First-principles data

L10 CoPt [P4/mmm], (101) surface, slab: large / RPBE / C adsorption energy (RPBE) 2.38 eV / CH<sub>3</sub> adsorption energy using the revised PBE functional of Hammer, Hansen and Nørskov 0.86 eV / E<sub>ads</sub>(C) − E<sub>ads</sub>(CH<sub>3</sub>) (RPBE) 1.53 eV
Bi<sub>8</sub>Pb<sub>4</sub>Hg<sub>2</sub>Pt<sub>15</sub>Te<sub>2</sub> [R-3m, #166], (0001) surface plane / RPBE / O adsorption energy (RPBE) 1.85 eV / OOH adsorption energy using the revised PBE functional of Hammer, Hansen and Nørskov 3.90 eV / E<sub>ads</sub>(O) − E<sub>ads</sub>(OOH) (RPBE) -2.05 eV
Ba5NiBi2 [Pbam] / DFT (r2SCAN) / bulk elastic modulus 24 GPa
AlV<sub>2</sub>O<sub>5</sub>B [Pbam, #55] / r2SCAN+U / ρ<sub>calc</sub> 4.33 g/cm3 / E<sub>hull</sub> (compound itself excluded from the hull) 11 meV per atom
LaNaCs<sub>2</sub>H<sub>6</sub> [Fm-3m, #225] / an estimate of Ce³⁺'s light (PBEsol ΔSCF and a learned potential's force constants, scaled to measurement) / estimated E<sub>em</sub> (Ce³⁺, 5d→4f) 2.13 eV
Fe8TiO14 [R3] / r2SCAN+U / Young's modulus (Y) 228 GPa
MgZr<sub>7</sub>C<sub>4</sub>Bi<sub>2</sub>H<sub>4</sub> [R-3m, #166] / DFT (r2SCAN) / magnetic moment 0.00 μB/atom
KTeF5 [P4/nmm] / r2SCAN+rVV10 / self-trapping energy of the hole polaron 1.13 eV / hole polaron level depth (ε<sub>pol</sub> − E<sub>VBM</sub>) 3.99 eV